At the PET-OMAD-S (machine-learned potential) level, HgAl2Te4 (space group I-4) shows an elastic constant C44 of 25.92 GPa, a Poisson's ratio (Hill average) of 0.247, a longitudinal speed of sound in a polycrystal of 3.014 km/s, a transverse speed of sound in a polycrystal of 1.748 km/s and an elastic Debye temperature of 182.7 K.

According to PBE, half-Heusler ZrNiGe has an elastic constant C44 of 79.68 GPa, a Poisson's ratio (Hill average) of 0.259, a longitudinal speed of sound in a polycrystal of 5.804 km/s, a transverse speed of sound in a polycrystal of 3.309 km/s and an elastic Debye temperature of 425.4 K.

At the PBEsol level, CuMgPdSn (space group F-43m) shows an elastic constant C44 of 64.24 GPa and a Poisson's ratio (Hill average) of 0.372.

At the PBEsol level, c-boron nitride (under an applied pressure of 6 GPa) shows an elastic constant C44 of 472.6 GPa, a Poisson's ratio (Hill average) of 0.131, a longitudinal speed of sound in a polycrystal of 16.23 km/s, a transverse speed of sound in a polycrystal of 10.57 km/s and an elastic Debye temperature of 1923 K. Experiment gives BN (F-43m) a Poisson's ratio of 0.12 (single crystal, dense-aggregate value from single-crystal elastic constants). Experiment gives BN (cubic, F-43m) at ambient pressure a C44 of 480 GPa. Experiment gives BN (zinc blende, F-43m) at ambient pressure a longitudinal speed of sound of 16420 m/s (average calculated from measured elastic moduli). Experiment gives BN (zincblende, F-43m) at ambient pressure a transverse speed of sound of 10780 m/s (orientational average, from measured elastic moduli) and a Debye temperature of 1700 K.

According to PBEsol, Pt3In (space group Pm-3m) (at the lattice parameters of Ag3In) has an elastic constant C44 of 49.85 GPa, a Poisson's ratio (Hill average) of 0.340, a longitudinal speed of sound in a polycrystal of 3.291 km/s, a transverse speed of sound in a polycrystal of 1.620 km/s and an elastic Debye temperature of 207.7 K. In experiments on unstrained Pt3In (Cu3Au type, Pm-3m), the Debye temperature is 272 K (calorimetric, extrapolated to 0 K).

At the PBEsol level, zinc-blende BeS (space group F-43m) shows an elastic constant C44 of 82.96 GPa, a Poisson's ratio (Hill average) of 0.223, a longitudinal speed of sound in a polycrystal of 8.777 km/s, a transverse speed of sound in a polycrystal of 5.241 km/s and an elastic Debye temperature of 714.1 K.

At the PET-OMAD-S (machine-learned potential) level, GeSiC2 (space group P-4m2) shows an elastic constant C44 of 201.1 GPa, a Poisson's ratio (Hill average) of 0.183, a Vickers hardness (empirical estimate) of 23.74 GPa, a longitudinal speed of sound in a polycrystal of 9.312 km/s, a transverse speed of sound in a polycrystal of 5.803 km/s and an elastic Debye temperature of 853.7 K.

According to PET-MAD-S 1.6 (machine-learned potential), ZrWTi2C4 (space group I-4m2) has an elastic constant C44 of 132.3 GPa, a Poisson's ratio (Hill average) of 0.224, a longitudinal speed of sound in a polycrystal of 7.673 km/s, a transverse speed of sound in a polycrystal of 4.577 km/s and an elastic Debye temperature of 680.7 K.

According to PET-OMAD-S (machine-learned potential), AlB2-type zirconium boride has an elastic constant C44 of 222.7 GPa, a highest zone-centre vibration of the computed cell of 739.6 cm⁻¹, a Poisson's ratio (Hill average) of 0.151, a longitudinal speed of sound in a polycrystal of 8.885 km/s, a transverse speed of sound in a polycrystal of 5.698 km/s and an elastic Debye temperature of 862.6 K. Experiment gives ZrB2 (P6/mmm) a C44 of 247.5 GPa (single crystal, 300 K), a Poisson's ratio of 0.11 (polycrystal) and a Debye temperature of 585 K (calorimetric, low temperature, acoustic modes only convention, low-temperature heat capacity).

According to PET-OMAD-S (machine-learned potential), CaAgTeF (space group P4/nmm) has an elastic constant C44 of 24.93 GPa, a Poisson's ratio (Hill average) of 0.325, a longitudinal speed of sound in a polycrystal of 3.812 km/s, a transverse speed of sound in a polycrystal of 1.940 km/s and an elastic Debye temperature of 238.0 K.

At the PBEsol level, ZB gallium monoarsenide (under an applied pressure of 6 GPa) shows an elastic constant C44 of 59.49 GPa, a Poisson's ratio (Hill average) of 0.296, a longitudinal speed of sound in a polycrystal of 5.236 km/s, a transverse speed of sound in a polycrystal of 2.818 km/s and an elastic Debye temperature of 339.1 K. In the lab, GaAs (F-43m) at ambient pressure shows a Poisson's ratio of 0.24, a longitudinal speed of sound of 5.2 km/s (293 K) and a transverse speed of sound of 3.35 km/s (single crystal, 300 K, piezoelectrically active shear mode). In the lab, GaAs (zincblende, F-43m) at ambient pressure shows a C44 of 59.4 GPa (single crystal, pure) and a Debye temperature of 344 K (300 K).

At the PBEsol level, CsCl-type LuHg (space group Pm-3m) shows an elastic constant C44 of 46.72 GPa, a Poisson's ratio (Hill average) of 0.321, a longitudinal speed of sound in a polycrystal of 3.063 km/s, a transverse speed of sound in a polycrystal of 1.574 km/s and an elastic Debye temperature of 184.0 K.